Calculated properties

formula	symmetry	case	lab value	functional	remark	result
ZrWS<sub>2</sub>Se<sub>2</sub>	P3m1, no. 156	point defect Cl<sub>S</sub> (next to 3 Zr), doped with 12.5% chlorine	-	GFN1-xTB (tight binding)	doubtful: it relaxed to a cell whose proportions differ from the given one's by over 8%	DOS near E<sub>F</sub> (about ±0.4 eV) 0.395 states/eV per atom
Ru<sub>3</sub>RhCo<sub>2</sub>Al<sub>6</sub>	Cmmm, no. 65	-	-	PBEsol	-	DOS near E<sub>F</sub> (about ±0.4 eV) 0.634 states/eV per atom
Sn2Si4C3Ge3	Pmm2	-	-	r2SCAN	-	DOS near E<sub>F</sub> (about ±0.4 eV) 0.045 states/eV per atom
Ga<sub>6</sub>AsP<sub>2</sub>Sb<sub>3</sub>	P31m, no. 157	-	-	PBE	-	DOS near E<sub>F</sub> (about ±0.4 eV) 0.071 states/eV per atom; ΔH<sub>mix</sub> relative to Ga<sub>2</sub>AsSb (P3m1) and Ga<sub>2</sub>PSb (P3m1) -1.328 meV/atom
Pt4SSe4Te3	P3m1	neutral Se vacancy (site 3 of 4), 36-atom cell	-	PBE+D3(BJ)	-	DOS near E<sub>F</sub> (about ±0.4 eV) 0.363 states/eV per atom
Co2Ni2Si7Ge	Fmm2	As substituting for Si (site 1 of 5), 1 in 14	-	PBEsol	-	DOS near E<sub>F</sub> (about ±0.4 eV) 0.234 states/eV per atom
TaNbB<sub>2</sub>	Amm2, no. 38	point defect Cl<sub>B</sub> (site 1 of 2), doped with 25% chlorine	-	PBEsol	-	DOS near E<sub>F</sub> (about ±0.4 eV) 0.421 states/eV per atom
Na<sub>3</sub>N	P6/mmm, no. 191	point defect O<sub>N</sub>, doped with 8.33% oxygen	-	r2SCAN	-	DOS near E<sub>F</sub> (about ±0.4 eV) 0.064 states/eV per atom
Ta<sub>4</sub>CN	P-3m1, no. 164	point defect V<sub>C</sub> (q = 0), 24-atom supercell	-	SCAN	-	DOS near E<sub>F</sub> (about ±0.4 eV) 0.442 states/eV per atom
Pt<sub>2</sub>STe<sub>2</sub>Se	P3m1, no. 156	point defect P<sub>S</sub>, 1 out of 4	-	r²SCAN+rVV10	-	DOS near E<sub>F</sub> (about ±0.4 eV) 0.232 states/eV per atom
SnSi<sub>3</sub>Ge<sub>4</sub>	P3m1, no. 156	point defect V<sub>Ge</sub> (q = 0) (site 4 of 4), 32-atom supercell	-	PBEsol	-	DOS near E<sub>F</sub> (about ±0.4 eV) 0.194 states/eV per atom
Ta<sub>3</sub>Co<sub>3</sub>Ge<sub>2</sub>Si	P-62m, no. 189	-	-	revPBE	doubtful: the average over energy may be far from the value at the Fermi level itself, and can even change the other way	DOS near E<sub>F</sub> (about ±0.4 eV) 0.753 states/eV per atom
Hf2Ti3NbN6	C2/m	C substituting for N (next to 3 Hf and 3 Ti), 8.33% C	-	LAK	doubtful: the cells may differ in a second way, such as a distortion that only some of them made, so their differences needn't come from the stated change	DOS near E<sub>F</sub> (about ±0.4 eV) 0.369 states/eV per atom
body-centered cubic W	-	-	plasma energy 7 eV (infrared surface-wave interferometry); W (Im-3m): product of resistivity and mean free path 10.1 10⁻¹⁶ Ω m² (film, by Fuchs' model, Fuchs-Sondheimer fit of resistivity against thickness)	PBEsol	-	DOS near E<sub>F</sub> (about ±0.4 eV) 0.483 states/eV per atom; direction-averaged Drude plasma frequency 7.760 eV; mean ρ<sub>0</sub> × λ over crystal directions 7.956 10⁻¹⁶ Ω m²
CuZnS<sub>2</sub>	P3m1, no. 156	(0001) biaxial strain, ε<sub>∥</sub> = +2%	-	PBEsol	-	DOS near E<sub>F</sub> (about ±0.4 eV) 0.514 states/eV per atom
CaF2-type CoSi<sub>2</sub>	-	point defect V<sub>Co</sub> (q = 0), 24-atom supercell	-	LDA	-	DOS near E<sub>F</sub> (about ±0.4 eV) 0.332 states/eV per atom